DFT results

CuK2Cs4Si2O8 in P4_2/mnm by DFT (r2SCAN) → formation energy -2.2 eV per atom
ordered Ta0.5Nb0.5O2 in C2/m by DFT (r2SCAN) → shear modulus 64 GPa, Young's modulus 172 GPa
AlPd3La3 in Cmcm by DFT (r2SCAN) → density 7.51 g/cm³, energy above competing phases 32 meV/atom, cohesive energy 4.76 eV/atom, states at Fermi level 0.81 per eV per atom
Ga3CuAs2Te2 in P-4m2, (100)-oriented surface by r²SCAN+rVV10 (remark: may be polar) → surface energy 0.7 J/m²
ordered AlSb0.5As0.5 in I-42d by r²SCAN+rVV10 → density 4.04 g/cm³, energy above competing phases 18 meV/atom, cohesive energy 3.74 eV/atom
UAs2 in P4/nmm by r²SCAN+rVV10 → shear modulus 57 GPa, Young's modulus 143 GPa
BaZnGeSe4 in Ama2 by hybrid DFT (HSE06) → theoretical band gap 2.4 eV; vs observed: band gap = 2.46 eV (powder)
GaCd2CuSe4 in I-42m by r²SCAN+rVV10 → theoretical band gap 0.6 eV
GaSb15Br48 in Cm, (100)-oriented surface by r²SCAN+rVV10 → surface energy 0.1 J/m²
CsCl-type ZnTi by DFT (r2SCAN) → density 6.18 g/cm³, energy above competing phases 33 meV/atom, cohesive energy 3.31 eV/atom, states at Fermi level 0.23 per eV per atom
BaAl4 in I4/mmm by DFT (PBEsol) → shear modulus 36 GPa, Young's modulus 88 GPa
calcium ferrite-type Ti2NaO4, neutral oxygen vacancy, O-rich by DFT (r2SCAN) → formation energy 5.8 eV
rhombohedral Al4C3 by a search for surface states (r²SCAN) → theoretical reach of empty surface states into the gap 0.09 eV, theoretical reach of filled surface states into the gap 0.00 eV, theoretical part of the gap that surface states fill 0.09 eV
PtTa2Se7 in C2/m by r²SCAN+D4 → formation energy -0.7 eV per atom
Ca4TiN4 in P-1 by hybrid DFT (HSE06) → theoretical least direct gap 2.63 eV
TiSr3O5 in I4/mcm by hybrid DFT (HSE06) → theoretical least direct gap 4.56 eV